DFT results

L12 Pt3Fe (Pm-3m) (-1.5% axial strain in the [110] direction) was studied in PBEsol (remark: not the ground state), where its volume per atom equals 14.3 Å³/atom. Experimentally, unstrained Pt3Fe (Pm-3m) has a volume of 14.42 Å³/atom (diffraction).
Within PBEsol, W2NiPt (Pmmm) is found to have a D(E) averaged from about 0.2 eV below to about 0.2 eV above E_F of 0.762 states/eV per atom, an average Fermi velocity of 3.644 10⁵ m/s, an isotropic shear modulus μ (Hill approximation) of 109.7 GPa, a Hill-averaged Young's modulus of 293.6 GPa, a Drude ħω_p (rms average over x, y and z) of 5.227 eV and a direction-averaged ρλ of 9.353 10⁻¹⁶ Ω m².
Within PBEsol, tetragonal Cu2AgIr (P4/mmm) is found to have a bulk modulus K of 187 GPa.
Within HSE06, tetragonal PdHfHg (P4/nmm) is found to have a D(E) averaged from about 0.2 eV below to about 0.2 eV above E_F of 0.442 states/eV per atom.